Computed values

Formula, Symmetry, System, experimental value, Functional, Remark, Result
Al2GaNb3N8, Pm, -, -, HSE06@PBE, -, computed band gap 1.98 eV
Nb2Br3Cl5, "P1, No. 1", -, -, PBE+D3(BJ), -, V/N 26.3 Å^3/atom
PbSi2Ge3, "Imm2, No. 44", "(010) surface, film thickness 6.1 Å", -, DFT-PBE, -, workfunction 4.52 eV
InN, F-43m, "(110) surface, 3.5 Å film", -, MACE-MPA-0 (machine-learned potential), -, surface energy per unit area 0.99 J/m^2
CuSnO2, "P4mm, No. 99", "sheet, 1L", -, optB86b-vdW, doubtful: it includes the strain energy of another functional's geometry, formation energy -0.91 eV per atom
SnGeSi, P3m1, "Bi substituting for Sn (next to 4 Si), 1 in 8", -, DFT (LDA), -, density of states within about 0.4 eV of the Fermi energy 0.195 states/eV per atom
beta-H2CoO2, -, "sheet, N = 3 layers", -, rev-vdW-DF2, -, workfunction 2.25 eV
vacancy-ordered double perovskite cesium hexachlorostannate(IV), -, -, "a = 10.355 Å (powder, diffraction)", DFT-PBE, -, unit-cell parameter a 10.73 angstrom; mass density 3.206 g/cc; mean NN distance 2.772 angstrom; minimum interatomic distance 2.478 angstrom
NbWS2Se2, P-6m2, "Mo substituting for W, 1 in 4", -, TPSS, doubtful, density of states within about 0.4 eV of the Fermi energy 0.397 states/eV per atom
ScTiAl2O6, "R3, No. 146", -, -, LAK, doubtful: it includes the strain energy of another functional's geometry, formation energy referenced to the R3c phases of ScAlO3 and TiAlO3 19.83 meV per atom
SnSi2Ge3, "Cm, No. 8", -, -, DFT-PBEsol, -, V/N 23.6 Å^3/atom
WMoGe2Si2, "C2/m, No. 12", -, -, DFT-PBEsol, -, minimum interatomic distance 2.622 angstrom
TaTiN2, P-6, "Bi substituting for Ta (3-fold site), 16.7% Bi", -, PW91, -, density of states within about 0.4 eV of the Fermi energy 0.404 states/eV per atom
Zn2SSe, P-4m2, "neutral Zn-on-S antisite, 32-atom cell, from the pure elements", -, SevenNet-0 (machine-learned potential), -, defect formation energy 3.24 eV
TiMoSi2, Pmn21, "Zr substituting for Ti, 12.5% Zr", -, DFT-r2SCAN, -, density of states within about 0.4 eV of the Fermi energy 0.517 states/eV per atom
trigonal BaSi2, P-3m1, "(11-20) surface, 10.1 Å film", -, RPBE+D3, doubtful: it includes the strain energy of another functional's geometry, surface energy per unit area 0.48 J/m^2
ScSbSe2Te, "R3m, No. 160", -, -, DFT (LDA), -, computed smallest direct gap 0.680 eV
ZnIn2S4, -, sheet, -, DFT-PBE, -, unit-cell parameter a 3.918 angstrom; height difference Δz between the highest and lowest atoms 9.684 angstrom
KScO2, "R-3m, No. 166", "(11-20) surface, film thickness 4.8 Å", -, DFT-PBEsol, -, ionization energy 3.64 eV
Ga4TeSe2S, "Cm, No. 8", -, -, r²SCAN+D3(BJ), -, bulk modulus B 30 GPa
Mg2WB6, "P6/mmm, No. 191", -, -, DFT-PBE, -, density of states within about 0.4 eV of the Fermi energy 0.234 states/eV per atom
c-sodium tetrathioantimonate, -, "(001) surface, film thickness 10.7 Å", -, DFT-PBEsol, -, electron affinity χ 4.18 eV
Sc2MnS3, "Immm, No. 71", -, -, PET-OMat-S (machine-learned potential), not the ground state, bulk modulus B 105 GPa
Si4GeC, "Pm, No. 6", "gallium replacing silicon (site 7 of 8), 1/24 substitution", -, DFT-PBEsol, doubtful, density of states within about 0.4 eV of the Fermi energy 0.185 states/eV per atom